{"formula": "KBaOs4P4", "sg": "Cmmm", "xc": "PBEsol, at 300 K with vibrations", "PBEsol volume at 300 K including vibrational effects [Å3/atom]": 19.70}
{"formula": "Ag1 Zn5", "sg": "Cmmm", "xc": "PBEsol, at 300 K with vibrations", "PBEsol volume at 300 K including vibrational effects [Å3/atom]": 14.77}
{"formula": "B2 C2 La1", "sg": "I4/mcm", "xc": "PBEsol, at 300 K with vibrations", "PBEsol volume at 300 K including vibrational effects [Å3/atom]": 11.44, "experimental value": "B2 C2 La1 (P4/mbm): volume 11.55 Å³/atom (diffraction)"}
{"formula": "Ba2 Dy1 O6 Ta1", "sg": "I4/m", "xc": "PBEsol, at 300 K with vibrations", "PBEsol volume at 300 K including vibrational effects [Å3/atom]": 14.99}
{"formula": "Cu1 Ga1 Ge2 P4", "sg": "I4̄", "xc": "PBEsol, at 300 K with vibrations", "PBEsol volume at 300 K including vibrational effects [Å3/atom]": 19.36}
{"formula": "C2 Mo1 Zr1", "sg": "P6₃/mmc", "xc": "PBEsol, at 300 K with vibrations", "PBEsol volume at 300 K including vibrational effects [Å3/atom]": 11.27}
{"formula": "Ta1 Ti2", "sg": "P6/mmm", "xc": "PBEsol, at 300 K with vibrations", "PBEsol volume at 300 K including vibrational effects [Å3/atom]": 17.05}
{"formula": "Ag3 Cu1 Dy1 Mg5", "sg": "R3m", "xc": "PBEsol, at 300 K with vibrations", "PBEsol volume at 300 K including vibrational effects [Å3/atom]": 19.42}